Simulation summary

| Formula | Space group | Case | Theory | Result | experimental value |
|---|---|---|---|---|---|
| Al3 Ga3 N5 P1 | P3m1 | carbon-on-nitrogen substitution (site 3 of 5), substitution level 1/15 | DFT (r2SCAN) | a 3.237 Å; unit-cell parameter c 16.21 Å; average nearest-neighbor distance at the 4-coordinate dopant site 1.935 Å; ΔV/V (per-atom volumes) 0.138 % | - |
| white tin (tin) | - | - | DFT (PBE) | a 5.915 Å; unit-cell parameter c 3.220 Å; crystal density 7.001 g/cm³; mean NN distance 3.065 Å; minimum interatomic distance 3.065 Å | a = 5.831, c = 3.182 Å (beta, tetragonal), density 7.28 g/cm³ (white tin, 293 K) |
| ordered Ge₁.₅Si₁.₅N₄ | Pm | sulfur-on-nitrogen substitution (site 1 of 8), substitution level 1/16 | DFT (PBE) | a 8.044 Å; b 3.039 Å; unit-cell parameter c 8.141 Å; average nearest-neighbor distance at the 3-coordinate dopant site 2.187 Å; ΔV/V (per-atom volumes) 6.134 % | - |
| ordered Mg₀.₈Zn₀.₂O | R3̄m | - | DFT (r2SCAN) | a 2.979 Å; unit-cell parameter c 36.46 Å | - |
| NiCrO₄ (nickel chromate) | Cmcm | - | DFT (PBEsol) | a 5.430 Å; b 8.088 Å; unit-cell parameter c 6.055 Å | a = 5.484, b = 8.22, c = 6.127 Å (diffraction, on the paper's own axes) |
| Hf2CrN3 | P-3m1 | - | DFT (PBE) | a 3.166 Å; unit-cell parameter c 7.383 Å; crystal density 11.69 g/cm³; mean NN distance 2.182 Å; minimum interatomic distance 2.132 Å | - |
| YScO₃ (yttrium scandate) | R3c | - | DFT (PBEsol) | a 5.541 Å; unit-cell parameter c 14.29 Å; crystal density 4.768 g/cm³; mean NN distance 2.092 Å; minimum interatomic distance 2.059 Å | YScO3 (perovskite, Pnma): density 4.931 g/cm³ (from unit-cell volume) |
| Al2 Li3 | R3̄m | +1% in-plane biaxial strain, (0001)-oriented (pseudocubic {111}) | DFT (PBEsol) | a 4.486 Å; unit-cell parameter c 14.09 Å | unstrained Al2 Li3 (R-3m): a = 4.508, c = 14.259 Å |
| Rh2 Y1 | Fd3̄m | lanthanum-on-yttrium substitution, doped with 25% lanthanum | DFT (r2SCAN) | a 7.546 Å; average nearest-neighbor distance at the 16-coordinate dopant site 3.181 Å; ΔV/V (per-atom volumes) 1.705 % | - |
| delta′-Ti2N | I41/amd | - | DFT (PBEsol) | a 4.107 Å; unit-cell parameter c 8.774 Å | a = 4.14, c = 8.805 Å (δ', 298 K, nominal composition, outside single-phase range) |
| GeSb2Se2Te2 | R3m | Cl substituting for Se (6-fold site), 1 in 8 | r2SCAN+rVV10 | a 4.153 Å; average nearest-neighbor distance at the 6-coordinate dopant site 3.066 Å; ΔV/V (per-atom volumes) 1.246 % | - |
| B2NP | R3m | Se substituting for P, 1 in 7 | DFT (PBEsol) | a 2.897 Å; unit-cell parameter c 14.55 Å; average nearest-neighbor distance at the 4-coordinate dopant site 1.983 Å; ΔV/V (per-atom volumes) 1.177 % | - |
| Al2 As3 Ga3 P2 | R3m | - | DFT (PBE) | a 3.994 Å; unit-cell parameter c 48.90 Å | - |
| rhombohedral Bi | R-3m | - | DFT (r2SCAN) | a 4.535 Å; unit-cell parameter c 12.36 Å | a = 4.546, c = 11.862 Å (hexagonal axes, 298 K, asymmetric X-ray film method) |
| Zr2Mo2C3Si | P63mc | Al substituting for Si, 25% Al | DFT (r2SCAN) | a 3.196 Å; unit-cell parameter c 23.48 Å; average nearest-neighbor distance at the 6-coordinate dopant site 2.903 Å; ΔV/V (per-atom volumes) 0.770 % | - |
| Au1 Ni1 Sb2 | P3̄m1 | - | DFT (PBE) | a 4.212 Å; unit-cell parameter c 5.440 Å; crystal density 9.919 g/cm³; mean NN distance 2.686 Å; minimum interatomic distance 2.675 Å | - |
| FeB-type MnB | Pnma | - | DFT (PBEsol) | a 5.365 Å; b 2.962 Å; unit-cell parameter c 4.072 Å; crystal density 6.749 g/cm³; mean NN distance 1.969 Å; minimum interatomic distance 1.798 Å | a = 5.56, b = 2.977, c = 4.145 Å (diffraction, on the paper's own axes), density 6.2 g/cm³ (288 K) |
| P1 Pt5 Zn1 | P4/mmm | - | DFT (PBE) | a 3.922 Å; unit-cell parameter c 6.979 Å | - |
| vacancy-ordered double perovskite Cs2SnCl6 | Fm-3m | - | DFT (r2SCAN) | a 10.46 Å; crystal density 3.470 g/cm³; mean NN distance 2.731 Å; minimum interatomic distance 2.454 Å | a = 10.392 Å (synchrotron powder X-ray diffraction) |
| C1 N1 Ta1 Ti1 | R3m | - | DFT (r2SCAN) | a 3.085 Å; unit-cell parameter c 15.21 Å | - |
| S4 Se2 Sn2 Ti1 | P3m1 | - | r2SCAN+D3(BJ) | a 3.635 Å; unit-cell parameter c 17.90 Å | - |
| RhCoAl2 | P4/mmm | - | DFT (PBE) | a 4.146 Å; unit-cell parameter c 2.946 Å | - |
| Ti2SiGe | C2/m | under +2.4% of biaxial strain in the (001) plane (on the ordered crystal's own axes) | DFT (PBE) | a 4.545 Å; b 3.767 Å; unit-cell parameter c 7.442 Å | - |
| HfTi3O8 | Pm | - | DFT-LDA | a 5.978 Å; b 3.750 Å; unit-cell parameter c 9.098 Å | - |
| VCrAs2 | Pmc21 | - | DFT (r2SCAN) | a 3.306 Å; b 6.152 Å; unit-cell parameter c 5.710 Å; crystal density 7.228 g/cm³; mean NN distance 2.396 Å; minimum interatomic distance 2.380 Å | - |
| ordered In₁.₅Ga₀.₅O₃ | R3 | chlorine-on-oxygen substitution (site 2 of 2), substitution level 1/24 | DFT (PBE) | a 5.503 Å; unit-cell parameter c 14.68 Å; average nearest-neighbor distance at the 4-coordinate dopant site 2.496 Å; ΔV/V (per-atom volumes) 3.982 % | - |
| D022 VAl3 | I4/mmm | Si substituting for Al (site 2 of 2), 1 in 27 | DFT (PBE) | a 3.768 Å; unit-cell parameter c 8.285 Å; average nearest-neighbor distance at the 12-coordinate dopant site 2.740 Å; ΔV/V (per-atom volumes) -0.652 % | - |
| As5 In6 P1 | Pm | - | DFT (r2SCAN) | a 7.441 Å; b 4.297 Å; unit-cell parameter c 10.52 Å | - |
| Hf1 O4 Sn1 | Cmmm | +1.6% biaxial strain in the (100) plane, {110} in the parent tetragonal cell | DFT (PBE) | a 6.801 Å; b 7.008 Å; unit-cell parameter c 3.274 Å | - |
| Nb1 S3 Te1 W1 | P3m1 | - | PBE+D3(BJ) | a 3.227 Å; unit-cell parameter c 12.73 Å | - |
| Nb3 Si6 Ti7 | P6̄2m | scandium-on-titanium substitution (15-fold site), substitution level 1/14 | DFT (r2SCAN) | a 7.490 Å; unit-cell parameter c 5.129 Å; average nearest-neighbor distance at the 15-coordinate dopant site 3.052 Å; ΔV/V (per-atom volumes) 1.105 % | - |
| Co1 Ni1 Si4 | Pmmn | iron-on-cobalt substitution, substitution level 1/4 | DFT (PBE) | a 3.809 Å; b 5.392 Å; unit-cell parameter c 7.600 Å; average nearest-neighbor distance at the 8-coordinate dopant site 2.312 Å; ΔV/V (per-atom volumes) 0.115 % | - |